| Formula | Symmetry | Case | Functional | Result | measured |
|---|---|---|---|---|---|
| NiTeI₆ | R3 | - | r2SCAN+rVV10 | heat of formation -0.2 eV per atom | - |
| EuICl | Pnma | - | r2SCAN+rVV10 | G 19 GPa; E 49 GPa | - |
| Li2CoInO4 | P2/c | - | r2SCAN+U | atomic volume 9 Å3/atom | - |
| Pd₂Sr₃O₇ | I4/mmm | - | DFT-r2SCAN | largest local moment 0.12 Bohr magnetons; magnetization 0.01 T; unsigned degree of spin polarisation at E_F 0.0 %; ferromagnetic stabilization energy relative to the lowest competing magnetic order 4 meV per magnetic atom | - |
| AuNaF₄ | I4/mcm | - | DFT-r2SCAN | theoretical minimum direct energy gap 2.59 eV | - |
| Mg₄CsP₃ | P4/mmm | - | r2SCAN+rVV10 | net magnetic moment μ 0.0 Bohr magnetons per atom | - |
| Li5Zn6Sc3S13 | P3m1 | - | DFT-r2SCAN | theoretical minimum direct energy gap 1.94 eV | - |
| AgSbSe₂ | Fd3̄m | - | r2SCAN+rVV10 | density 6.86 g/cm3; signed distance to the hull of all other phases (positive above) 12 meV/atom; E_coh per atom 3.06 eV per atom | AgSbSe2 (halite, Fm-3m): density 6.6 g/cm³ |
| Au₄Mn | I4/m | - | DFT-PBE | net magnetic moment μ 0.8 Bohr magnetons per atom | net moment 0.82 μB/atom (at 4 K, by SQUID magnetometry, on a polycrystal) |
| orthorhombic VBaS₃ | Cmc2₁ | - | r2SCAN+rVV10 | density 4.22 g/cm3; signed distance to the hull of all other phases (positive above) 3 meV/atom; E_coh per atom 4.96 eV per atom | VBaS3 (hexagonal, P63/mmc): density 4.28 g/cm³ (X-ray diffraction) |
| VCsCl₆ | R3̄m | - | DD-r2SCANH with spin-orbit coupling | theoretical energy band gap 2.2 eV | - |
| Cr₂Li₅H₁₃ | C2/m | - | PET-OMat, harmonic (on a structure that the potential relaxed and DFT didn't) | wavenumber of the lowest-lying q = 0 optical phonon computed with an ML potential (negative for an unstable mode) 108 cm-1; MLIP highest zone-center phonon frequency without the non-analytical correction 1651 cm-1; lowest phonon frequency at cell-doubling wavevectors from a machine-learning potential (negative if imaginary) 63 cm-1; largest imaginary phonon frequency from a machine-learning potential (given as negative, 0 if none) 0 cm-1; highest phonon frequency from a machine-learned interatomic potential 1651 cm-1; average phonon frequency from a machine-learning interatomic potential 755 cm-1 | - |
| Sc13Fe2Sb3 | P-6 | - | DFT-PBE | theoretical energy band gap 0.0 eV | - |
| UGaBa₂O₆ | Fm3̄m | - | r2SCAN+U | theoretical minimum direct energy gap 2.68 eV | - |
| Y2Pt2In | P4/mbm | - | DFT-r2SCAN | G 38 GPa; E 101 GPa | - |
| CsIr2BiSb | I4mm | - | DFT-r2SCAN | net magnetic moment μ 0.0 Bohr magnetons per atom | - |
| InNa₅O₄ | P4̄2m | - | DFT-r2SCAN | density 2.97 g/cm3; E_coh per atom 3.34 eV per atom | - |
| Au₂Hg₃S₄ | I4̄2m | - | r2SCAN+rVV10 | heat of formation -0.1 eV per atom | - |
| Ga₂Gd₄O | I4/mmm | - | DFT-r2SCAN | largest local moment 7.14 Bohr magnetons; magnetization 0.02 T; unsigned degree of spin polarisation at E_F 40 %; ferromagnetic stabilization energy relative to the lowest competing magnetic order -24 meV per magnetic atom | - |
| NbAlCa₂O₆ | P2₁/c | - | DFT-PBE | net magnetic moment μ 0.0 Bohr magnetons per atom | - |
| MgPr₂O₄ | Cmce | - | DFT-r2SCAN | density 6.57 g/cm3; signed distance to the hull of all other phases (positive above) 35 meV/atom | - |
| LiBe2BO4 | Pmn21 | - | DFT-HSE06 | theoretical minimum direct energy gap 9.85 eV | - |
| Co3ZnN | Pm-3m | - | DFT-r2SCAN | heat of formation -0.1 eV per atom | - |
| V2FeB4 | Immm | - | DFT-PBE | theoretical energy band gap 0.0 eV | - |
| Rh₈K₃As₄Te₄ | I4/mmm | - | r2SCAN+rVV10 | net magnetic moment μ 0.0 Bohr magnetons per atom | - |
| RbIrPb3 | P63/mmc | - | r2SCAN+rVV10 | density 10.10 g/cm3; signed distance to the hull of all other phases (positive above) 120 meV/atom; E_coh per atom 3.59 eV per atom; density of states at the Fermi level 0.22 per eV per atom | - |
| Be₅Ni₂Co | P4/mmm | - | DFT-PBE | heat of formation -0.3 eV per atom | - |
| SrLaCrRuO6 | P21 | - | DFT-r2SCAN | theoretical minimum direct energy gap 0.49 eV | - |
| Be₃CO₂N₂ | P4̄m2 | - | DFT-PBE | density 3.15 g/cm3; signed distance to the hull of all other phases (positive above) 140 meV/atom; E_coh per atom 5.93 eV per atom | - |
| Bi₂SnFr₄Te | Cm | - | r2SCAN+rVV10 | net magnetic moment μ 0.0 Bohr magnetons per atom | - |
| alpha′-CoFe | - | transition: Curie | PBE linear response, Monte Carlo | Curie point from linear-response theory 1879 K | Curie temperature 986 °C, or 1259 K (wairauite) |
| Cu₄NaRbP₂ | R3m | - | DFT-HSE06 | net magnetic moment μ 0.0 Bohr magnetons per atom | - |